How well do first-principles methods describe LaCuTeS (P21/c)?

### Volume
| source | value | notes |
|---|---|---|
| PBEsol | 22.6 Å³/atom | calculated |
| r²SCAN+SOC | 23.75 Å³/atom | calculated |
| CHGNet 0.3.0 (machine-learned potential) | 23.94 Å³/atom | calculated |
| HSE06 | 23.66 Å³/atom | calculated |
| r²SCAN+rVV10 | 23.35 Å³/atom | calculated |
| r²SCANh | 23.73 Å³/atom | calculated |
| vdW-DF3-opt1 | 22.97 Å³/atom | calculated |
| PBE+D3 | 23.45 Å³/atom | calculated |
| r2SCAN | 23.75 Å³/atom | calculated |
| PET-MAD-S 1.6+D3(BJ) (machine-learned potential) | 23.25 Å³/atom | calculated |
| lab | 23.46 Å³/atom | 153 K, diffraction |